First-principles data

compound, symmetry, case, method, cell volume per atom [Å³ per atom], expt.
AuPd4In, P3m1, -, DFT-HSE06, 16.5, -
Cu3N, Pm-3m, -1.5% uniaxial strain along [111], AM05, 13.4, unstrained Cu3N (Pm-3m): volume 13.87 Å³/atom (diffraction)
Ir2Cu3, C2/m, -, DFT-r2SCAN, 12.9, -
YGaN2, P-4m2, -, PET-MAD-S 1.6 (machine-learned potential), 14.6, -
MgMn2O3, C2/m, -, DFT-r2SCAN, 10.3, -
MgYNi2Bi2, P-3m1, -, AM05, 19.7, -
Al4P3As, R-3m, -, PET-OMAD-S (machine-learned potential), 16.4, -
BeHg3S4, I-42m, -, DFT-HSE06, 22.3, -
Mg3Y6Al2In, Immm, -, DFT-HSE06, 25.4, -
HfZr3Ir4As4, P-43m, -, DFT-HSE06, 18.9, -
Au3Sn, Pmmn, -, DFT-r2SCAN, 19.1, -
Ba2La2O2Se2S, C2/m, -, DFT-HSE06, 27.2, -
YPb2SbO6, C2/m, -, MACE-MPA-0 (machine-learned potential), 14.8, "YPb2SbO6 (C2/c): volume 14.33 Å³/atom (300 K, diffraction)"
Pt2Rh, I4/mmm, -, DFT-HSE06, 14.6, -
NiPd2Zn, Fm-3m, -, PET-OMat-S (machine-learned potential), 13.8, -
Zr4Cd, I4/mmm, -, DFT-PBEsol, 21.7, -